Calculated properties

## chalcopyrite CuInS2 (I-42d)
r²SCAN results
compressional wave velocity vp: 4.81 km s⁻¹
shear wave velocity: 2.39 km s⁻¹
Debye characteristic temperature: 285 K
measured: Debye temperature 264 K (chalcopyrite)

## L12 ZrRh3 (Pm-3m)
LAK results
compressional wave velocity vp: 5.65 km s⁻¹
shear wave velocity: 3.15 km s⁻¹
Debye characteristic temperature: 412 K
measured: Debye temperature 436 K (calorimetric)

## monoclinic B4C (Cm)
MS2 results
compressional wave velocity vp: 14.5 km s⁻¹
shear wave velocity: 9.16 km s⁻¹
Debye characteristic temperature: 1551 K
measured: B4C (R-3m): longitudinal speed of sound 14.03 km/s (ceramic, 298 K, ultrasonic), transverse speed of sound 8.7 km/s (ceramic), Debye temperature 1370 K (calorimetric)

## cubic Yb (Fm-3m)
r2SCAN+D3 results
compressional wave velocity vp: 2.10 km s⁻¹
shear wave velocity: 1.16 km s⁻¹
Debye characteristic temperature: 103 K
measured: Yb (fcc, Fm-3m): longitudinal speed of sound 1820 m/s, or 1.82 km/s; Yb (α): Debye temperature 118 K (0 K, from elastic constants)

## zinc-blende AlP
LDA results
compressional wave velocity vp: 7.98 km s⁻¹
shear wave velocity: 4.44 km s⁻¹
Debye characteristic temperature: 537 K
measured: Debye temperature 687 K (300 K)

## chalcopyrite ZnSnAs2
PBEsol results
compressional wave velocity vp: 4.34 km s⁻¹
shear wave velocity: 2.42 km s⁻¹
Debye characteristic temperature: 272 K
measured: transverse speed of sound 2.49 km/s, Debye temperature 271 K (from data near 4 K, thermal conductivity)

## tetragonal PtHg2 (P4/mmm)
revTPSS results
compressional wave velocity vp: 3.17 km s⁻¹
shear wave velocity: 1.47 km s⁻¹
Debye characteristic temperature: 172 K
measured: Debye temperature 167 K (tetragonal, from two-phase Hg63Pt37 sample, Mössbauer recoil-free fraction)

## rock-salt EuTe
optB88-vdW results
compressional wave velocity vp: 3.23 km s⁻¹
shear wave velocity: 1.92 km s⁻¹
Debye characteristic temperature: 188 K
measured: Debye temperature 189 K (single crystal, from elastic constants, from ultrasonic elastic constants at 77.6 K)

## cubic MnGa4 (Im-3m)
PBE+D3 results
compressional wave velocity vp: 5.42 km s⁻¹
shear wave velocity: 3.28 km s⁻¹
Debye characteristic temperature: 419 K
measured: Debye temperature 389 K (cubic PtHg4 type, calorimetric, relaxation calorimetry)

## Nb2AlC MAX phase (P63/mmc)
PBEsol results
compressional wave velocity vp: 7.30 km s⁻¹
shear wave velocity: 4.33 km s⁻¹
Debye characteristic temperature: 586 K
measured: longitudinal speed of sound 7165 m/s (211 MAX phase), transverse speed of sound 4.306 km/s (polycrystal, ultrasonic speeds of sound), Debye temperature 577 K (polycrystal, from elastic constants, ultrasonic speeds of sound)

## cubic MgNi3C (Pm-3m)
vdW-DF3-opt2 results
compressional wave velocity vp: 6.30 km s⁻¹
shear wave velocity: 2.93 km s⁻¹
Debye characteristic temperature: 429 K
measured: Debye temperature 280 K (cubic anti-perovskite)

## Mg3Cd (P63/mmc)
r2SCAN+D4 results
compressional wave velocity vp: 4.74 km s⁻¹
shear wave velocity: 2.70 km s⁻¹
Debye characteristic temperature: 322 K
measured: Debye temperature 290 K

## alpha-Sm (R-3m)
r²SCAN results
compressional wave velocity vp: 2.94 km s⁻¹
Debye characteristic temperature: 175 K
measured: longitudinal speed of sound 2.89 km/s, Debye temperature 169 K (compiled low-temperature limit)

## layered LiVO2 (R-3m)
PBE+U results
compressional wave velocity vp: 7.24 km s⁻¹
shear wave velocity: 4.16 km s⁻¹
Debye characteristic temperature: 642 K

## fluorite-type LuH2 (Fm-3m)
RPBE results
compressional wave velocity vp: 4.22 km s⁻¹
shear wave velocity: 2.51 km s⁻¹
Debye characteristic temperature: 372 K
measured: Debye temperature 361 K

## LaPd2As2 (I4/mmm)
optB88-vdW results
compressional wave velocity vp: 3.45 km s⁻¹
shear wave velocity: 1.59 km s⁻¹
Debye characteristic temperature: 206 K
measured: Debye temperature 261 K (calorimetric, low-temperature specific heat)

## rock-salt AgCl (Fm-3m)
LAK results
compressional wave velocity vp: 3.35 km s⁻¹
shear wave velocity: 1.32 km s⁻¹
Debye characteristic temperature: 156 K
measured: longitudinal speed of sound 3.132 km/s (rock salt, 293 K, Hill average of single-crystal constants, ultrasonic pulse), transverse speed of sound 1.194 km/s (rock salt, 295 K, Hill average of single-crystal elastic constants, ultrasonic pulse), Debye temperature 183 K (298 K, calorimetric, fitted to room-temperature data)

## fcc Pb
r2SCAN+D3 results
compressional wave velocity vp: 2.36 km s⁻¹
shear wave velocity: 1.02 km s⁻¹
Debye characteristic temperature: 107 K
measured: longitudinal speed of sound 2.16 km/s (polycrystal, 295 K), transverse speed of sound 0.7 km/s (isotropic), Debye temperature 88 K (fcc, 298 K)

## rutile SnO2 (P4_2/mnm)
vdW-DF3-opt2 results
compressional wave velocity vp: 6.66 km s⁻¹
shear wave velocity: 3.57 km s⁻¹
Debye characteristic temperature: 500 K
measured: longitudinal speed of sound 7.046 km/s (single crystal, Voigt-Reuss-Hill average of ultrasonic elastic constants), transverse speed of sound 3.84 km/s (rutile), Debye temperature 555 K (single crystal, from elastic constants, from ultrasonic elastic constants)

## A15 Nb3Sn
PBE+D3 results
compressional wave velocity vp: 5.02 km s⁻¹
shear wave velocity: 2.07 km s⁻¹
Debye characteristic temperature: 265 K
measured: Debye temperature 228 K (0 K, calorimetric, sintered at 1700 C)

## chalcopyrite CuGaSe2 (I-42d)
BEEF-vdW results
compressional wave velocity vp: 4.16 km s⁻¹
shear wave velocity: 2.26 km s⁻¹
Debye characteristic temperature: 260 K
measured: Debye temperature 280 K (chalcopyrite)

## cubic perovskite BaIrO3
PBE results
compressional wave velocity vp: 5.09 km s⁻¹
shear wave velocity: 2.54 km s⁻¹
Debye characteristic temperature: 357 K
measured: BaIrO3 (3C): Debye temperature 335 K (calorimetric, low-temperature specific heat)

## PdPb2 (I4/mcm)
revPBE results
compressional wave velocity vp: 2.62 km s⁻¹
shear wave velocity: 1.14 km s⁻¹
Debye characteristic temperature: 130 K
measured: Debye temperature 152 K (calorimetric, low-temperature specific heat)

## 1T-CrTe2
AM05 results
compressional wave velocity vp: 3.01 km s⁻¹
shear wave velocity: 1.68 km s⁻¹
Debye characteristic temperature: 188 K

## tetragonal BaMn2As2 (I4/mmm)
PBEsol results
compressional wave velocity vp: 4.02 km s⁻¹
shear wave velocity: 2.35 km s⁻¹
Debye characteristic temperature: 281 K
measured: Debye temperature 246 K (tetragonal ThCr2Si2-type, calorimetric, low-temperature heat capacity)

## hexagonal Sc3In (P6_3/mmc)
optB86b-vdW results
compressional wave velocity vp: 5.14 km s⁻¹
shear wave velocity: 2.98 km s⁻¹
Debye characteristic temperature: 348 K
measured: Debye temperature 343 K (from elastic constants, sound velocity)

## SmPd2Al3 (P6/mmm)
optB86b-vdW results
compressional wave velocity vp: 5.39 km s⁻¹
shear wave velocity: 3.01 km s⁻¹
Debye characteristic temperature: 381 K

## Heusler LiPd2Ge
optB88-vdW results
compressional wave velocity vp: 4.28 km s⁻¹
shear wave velocity: 1.78 km s⁻¹
Debye characteristic temperature: 232 K
measured: Debye temperature 244 K (from the heat capacity's T³ term, on a polycrystal)

## rock-salt VN
vdW-DF3-opt2 results
compressional wave velocity vp: 9.37 km s⁻¹
shear wave velocity: 5.12 km s⁻¹
Debye characteristic temperature: 822 K
measured: Debye temperature 420 K (B1, calorimetric, computed per mole of metal atoms only, low-temperature specific heat)

## pyrite FeS2 (Pa-3)
optB86b-vdW results
compressional wave velocity vp: 8.32 km s⁻¹
shear wave velocity: 5.26 km s⁻¹
Debye characteristic temperature: 728 K
measured: longitudinal speed of sound 8000 m/s (pyrite, average velocity for the mineral), transverse speed of sound 5.006 km/s (295 K, Voigt-Reuss-Hill average of measured elastic constants), Debye temperature 645 K (from Debye-type fit to thermal expansion)

## Pt (Fm-3m)
PBE+D3 results
compressional wave velocity vp: 4.10 km s⁻¹
shear wave velocity: 1.71 km s⁻¹
Debye characteristic temperature: 232 K
measured: longitudinal speed of sound 4075 m/s (fcc), transverse speed of sound 1730 m/s (293 K), Debye temperature 230 K (moderate-temperature value)

## herzenbergite (SnS)
rVV10 results
compressional wave velocity vp: 3.44 km s⁻¹
shear wave velocity: 1.96 km s⁻¹
Debye characteristic temperature: 216 K
measured: longitudinal speed of sound 3715 m/s (ultrasonic pulse echo), transverse speed of sound 1701 m/s (ultrasonic pulse echo), Debye temperature 198 K (from elastic constants, ultrasonic pulse echo)